Computed values

| Crystal | Space group | Functional | Remark | Result | experiment |
|---|---|---|---|---|---|
| tungsten(IV) chloride | C2/m | HSEsol | - | calculated band gap 1.2 eV | - |
| WS2 | P63/mmc | HSE06+D3 | - | volume 17 Å³ per atom | volume 17.68 Å³/atom (diffraction) |
| ThMn4As4 | P2/m | r²SCAN | - | density 5.87 g/cm³; cohesive energy 4.02 eV/atom | - |
| NdMnGe | P4/nmm | r²SCAN | 4f moments left out | net moment 0.0 μB per atom | - |
| LiBaNbSe4 | I-4 | PBE | - | net moment 0.0 μB per atom | - |
| CaRhGe | Pnma | r²SCAN | - | density 6.32 g/cm³; energy above competing phases 27 meV/atom; cohesive energy 4.60 eV/atom; states at Fermi level 0.46 per eV per atom | - |
| wurtzite MgS | P63mc | HSE06 | - | calculated least direct gap 4.57 eV | - |
| MnOsP | P-6 | r²SCAN | - | net moment 0.0 μB per atom | - |
| La2CuAlO6 | R-3 | r²SCAN | - | largest atomic moment 1.03 μB; magnetisation 0.00 T; lead of parallel spins over the best other order -18 meV per magnetic atom | - |
| FeOsO4 | I41md | r2SCAN+U | - | net moment 0.0 μB per atom | - |
| CsCl-type GdAl | - | r²SCAN | - | shear modulus 36 GPa; Young's modulus 90 GPa | - |
| Ge3B4O12 | R3 | PBE | - | calculated least direct gap 4.81 eV | - |